* W4S5Se3 (P3m1): DFT-LDA m_e* 0.52 m₀
* barium calcium titanium oxide (BaCaTi2O6) (P4/mmm), +4.5% biaxial (110) strain at constant perpendicular cell length: GLLB-SC m_h* (harmonic average over directions) 1.421 m₀
* zinc blende SiGe, +3.6% biaxial (110) strain at constant perpendicular cell length: GFN1-xTB (tight binding) energy relative to the unstrained structure 29.57 meV atom⁻¹, mean in-plane stress σ_∥ (positive = tensile) 5.024 GPa
* GeTe (P63/mmc): DFT-LDA (remark: doubtful: it includes the strain energy of another functional's geometry) ΔE relative to the B1 phase 62.42 meV atom⁻¹
* lithium tantalum niobium oxide (Li2TaNbO6) (R3), under biaxial strain of +1% in the (0001) plane: HSE06@PBE calculated minimum direct band gap 5.472 eV
* lanthanum arsenide (F-43m), at a pressure of 1 GPa: DFT-LDA atomic volume 36.3 A^3/atom; vs measured: LaAs (Fm-3m) at ambient pressure: volume 28.72 Å³/atom (diffraction)
* NbMo3 (Cmmm): SevenNet-l3i5 (machine-learned potential) K_0 242 GPa
* antifluorite lithium oxide, +3.6% biaxial (110) strain at constant perpendicular cell length: rigid-ion Morse (force field) (remark: without LO-TO splitting) ω_max(Γ) 479 1/cm; vs measured: unstrained Li2O (antifluorite, Fm-3m): highest zone-centre phonon 520 cm⁻¹ (powder, Raman spectroscopy)
* rubidium palladium selenide (Rb2Pd3Se4) (Fddd): PBE0@PBE calculated minimum direct band gap 2.645 eV
* FeAg intermetallic (R-3m): WC net spin moment 1.42 μ_B/atom
* Cd4SSeTe2 (Pm), +0.5% uniaxial strain along [010]: GGA-PBE a 7.311 angstrom, b lattice parameter 4.492 angstrom, c lattice constant 7.724 angstrom, D_calc 5.341 g/cc, average nearest-neighbour interatomic distance 2.669 angstrom, minimum first-shell coordination distance d_min of Te 2.799 angstrom
* cubic perovskite potassium cadmium fluoride: GGA-PBEsol atomic volume 17.2 A^3/atom; vs measured: KCdF3 (Pnma): volume 16.13 Å³/atom (diffraction)
* zinc blende indium phosphide, under biaxial strain of +2% in the (001) plane: GGA-PBE (remark: doubtful: the gap is so narrow that the bands may be inverted) m_e* 0.03 m₀; vs measured: unstrained InP (F-43m): electron mass 0.077 m_e (at Γ)
* Fe3Mn (P4/mmm): r²SCAN average DOS within approximately ±0.2 eV of the Fermi level 0.906 states/eV per atom, Fermi velocity averaged over the Fermi surface 3.262 10⁵ m/s, spin polarisation near the Fermi level 32.58 %, maximum atom-resolved spin moment 2.401 μB
* HfZrSiGeO8 (Imm2): GGA-PBEsol m_e* 0.43 m₀
* lead lanthanum niobium oxide (Pb2LaNbO6) (Fm-3m): PBE+rVV10L calculated minimum direct band gap 1.619 eV